With PET-OMat-S (machine-learned potential), we obtain for HgMn₂Si in P4/mmm a V/N of 14.2 Å³ per atom. With GGA-PBE, we obtain for Sn4S7Se in R3m (-0.75% uniaxial strain along [1-100]) (remark: doubtful) a hole effective mass (harmonic mean over directions) of 1.046 m₀. With GGA-PBE, we obtain for ZnF2 in Fm-3m an enthalpy of formation of -2.21 eV atom⁻¹. In experiments on ZnF2 (P42/mnm), the formation enthalpy is -764.4 kJ/mol, or -2.641 eV/atom (298 K, fluorine bomb calorimetry). Calculations on a sheet of molybdenum ditelluride (-0.5% in-plane biaxial strain) with DFT-LDA yield a calculated bandgap of 1.23 eV. With GGA-PBE, we obtain for AlGaN₂ in P3m1 (+1% (112̄0) biaxial strain) a calculated bandgap of 2.42 eV. With GGA-PBE, we obtain for InN₄Sc₂Y in P2/m (-0.5% [001] uniaxial strain) a V/N of 12.7 Å³ per atom. With SCAN, we obtain for ScY in P6̄m2 (+1.2% (0001) biaxial strain) (remark: doubtful) a Fermi-surface average of v_F of 2.468 10⁵ m/s. With PBE+U, we obtain for FeK₃O₇Si₂ in P6₃/mmc an enthalpy of formation of -2.56 eV atom⁻¹. Calculations on NaLaZr2O6 in Pmma with r2SCAN meta-GGA (remark: doubtful) yield an average electron effective mass of 0.78 m₀. Calculations on tungsten dioxide in P6₃/mmc with DFT-LDA yield a V/N of 11.1 Å³ per atom. In experiments on WO2 (P21/c), the volume is 11.09 Å³/atom (diffraction). Calculations on CoIrNi₆Si₈ in Pm with MACE-MPA-0 (machine-learned potential) yield a polycrystalline shear modulus in the Voigt-Reuss-Hill approximation of 75.84 GPa, a Young's modulus (Voigt–Reuss–Hill average) of 198.3 GPa, a VRH Poisson's ratio of 0.307, a longitudinal sound speed in the polycrystalline material of 6.259 km s⁻¹, a transverse wave speed c_T in a polycrystalline solid of 3.300 km s⁻¹ and a Debye temperature (elastic) of 475.4 K. With PET-OMat-S (machine-learned potential), we obtain for IrNiSi₂Ti₂ in P2₁/m a V/N of 14.0 Å³ per atom. Calculations on NbW in R3̄m with GGA-PBEsol yield a mass per unit volume of 13.54 g/cm^3, an average distance from each atom to its closest neighbor of 2.785 Å, a lattice parameter a of 2.785 Å, a c lattice constant of 15.15 Å and a smallest separation between any tungsten atom and another atom of 2.785 Å. With r2SCAN meta-GGA, we obtain for a sheet of SnSeTe (remark: doubtful) a workfunction of 5.41 eV. With HSE06@PBE, we obtain for Sr2HgGa2O6 in R-3m (on the lattice of Ba2HgGa2O6) a calculated bandgap of 2.06 eV. Calculations on GeSi in Imm2 with HSE03 yield a calculated bandgap of 0.77 eV. When Si0.5Ge0.5 (alloy, amorphous) is measured, the optical gap is 1.45 eV (film, hydrogenated a-Si,Ge:H, about 50 at.% Ge, glow discharge, Tauc plot). Calculations on CNZr₂ in P4/mmm with PET-OMAD-S (machine-learned potential) yield a V/N of 12.2 Å³ per atom. With PET-OMat-S (machine-learned potential), we obtain for CoFe₂Mn in Cmcm a B_0 of 132 GPa. With GGA-PBEsol, we obtain for B₂Te₅ in I4/m an average electron effective mass of 0.34 m₀. Calculations on disodium oxide in Pn3̄m with DFT-LDA yield a calculated bandgap of 0.66 eV. With GW (G0W0@LDA), we obtain for gallium(III) phosphide a calculated E_g^dir of 2.335 eV. In the lab, GaP (F-43m) shows a smallest direct gap of 2.8 eV. Calculations on 1T-chromium diselenide with DFT-LDA yield a V/N of 18.3 Å³ per atom. Calculations on BaLiAgGeSe4 in I-4 (+3% uniaxial strain along [001], other dimensions held) with r2SCAN meta-GGA yield a strain energy E_s of 3.088 meV/atom and a uniaxial stress σ (positive in tension) of 1.201 GPa. With GGA-PBEsol, we obtain for AlInN₂ in P3m1 (using the InGaN₂ cell parameters) an average distance from each atom to its closest neighbor of 1.994 Å and a ⟨d_NN⟩ (Al site, 4-fold coordination) of 1.985 Å.